rhombohedral ordered AlAs<sub>0.5</sub>Sb<sub>0.5</sub> (space group R3m) by revPBE+D3(BJ) -> volume 25.2 Å³ per atom
trigonal Al<sub>2</sub>Ga<sub>3</sub>InP<sub>6</sub> (space group P3m1) by LDA -> volume 20.6 Å³ per atom
trigonal ordered AlP<sub>0.5</sub>As<sub>0.5</sub> (space group P3m1) by GFN1-xTB (tight binding) -> volume 21.4 Å³ per atom
SnGeSi2O8 (space group P2/m), +1.2% biaxial strain in the (001) plane by PBE -> volume 9.7 Å³ per atom
B2 MoTa, biaxially strained by +1.5% in the (111) plane by EAM (force field) -> volume 17.0 Å³ per atom
hexagonal ordered Ta<sub>0.5</sub>Nb<sub>0.5</sub>N (space group P-6), biaxially strained by -1% in the (0001) plane by PBEsol -> volume 11.1 Å³ per atom
CdZnSe2 (space group R3m) by rev-vdW-DF2 -> volume 26.5 Å³ per atom
SnSeTe (space group P3m1) by PBE+D3(BJ) -> volume 27.3 Å³ per atom
Ag5CuSn2 (space group Pm) by r2SCAN -> volume 18.1 Å³ per atom
HgCdSTe (space group P3m1), +1.5% uniaxial strain along [11-20] by PET-OMAD-S (machine-learned potential) -> volume 29.6 Å³ per atom
monoclinic Cs<sub>2</sub>SiSe<sub>3</sub> (space group C2/m) by SevenNet-l3i5 (machine-learned potential) -> volume 41.0 Å³ per atom
antiperovskite SnCa<sub>3</sub>O by r2SCAN+D3(BJ) -> volume 22.1 Å³ per atom [lab value: volume 22.59 Å³/atom (diffraction)]
tetragonal Ta<sub>2</sub>BaLi<sub>2</sub>O<sub>7</sub> (space group I4/mmm) by PET-OMat-S (machine-learned potential) -> volume 12.5 Å³ per atom
tetragonal BiCd<sub>4</sub>YO<sub>4</sub> (space group P4/mmm) by r2SCAN -> volume 18.3 Å³ per atom
orthorhombic Ge<sub>2</sub>Cd<sub>2</sub>SeTe<sub>3</sub> (space group Pmmm) by PBEsol -> volume 25.4 Å³ per atom
orthorhombic ZrGe<sub>2</sub>O<sub>6</sub> (space group C222) by r2SCAN -> volume 19.4 Å³ per atom